{"formula": "hexagonal close-packed titanium", "case": "uniaxial strain ε = +1.5% along [0001]", "xc": "PBEsol", "remark": "without LO-TO splitting", "highest zone-center phonon frequency [cm⁻¹]": 180}
{"formula": "TiMoSi2", "sg": "No. 25", "case": "under biaxial strain of +1.5% in the (001) plane, other dimensions fixed", "xc": "MACE-MPA-0 (machine-learned potential)", "remark": "doubtful: it relaxed to a cell whose proportions differ from the given one's by over 8%", "energy relative to the unstrained cell [meV/atom]": 9.189, "mean in-plane stress, positive in tension [GPa]": 6.480}
{"formula": "Cd2Mg3S3Se2", "sg": "R3m", "xc": "PET-OMAD-S (machine-learned potential)", "volume [Å³ per atom]": 25}
{"formula": "LaH2F", "sg": "P6/mmm", "case": "-1% uniaxial strain along [11-20]", "xc": "r2SCAN", "volume [Å³ per atom]": 17}
{"formula": "NaCl-type magnesium telluride", "case": "P3121 starting geometry", "xc": "PET-MAD-S 1.6+D3(BJ) (machine-learned potential)", "volume [Å³ per atom]": 26, "lab value": "MgTe (P63mc): volume = 33.00 Å³/atom (diffraction)"}
{"formula": "ZrIn3N4", "sg": "No. 221", "xc": "LDA", "volume [Å³ per atom]": 12}
{"formula": "MgFeO3", "sg": "No. 148", "case": "under biaxial strain of +2% in the (0001) plane, other dimensions fixed", "xc": "PBE", "net magnetic moment [μB per atom]": 0.4}
{"formula": "rock-salt caesium iodide", "xc": "GW (G₀W₀@PBE)", "calculated smallest direct gap [eV]": 5.984, "lab value": "CsI (B2 (CsCl-type), Pm-3m): band gap = 6.3 eV"}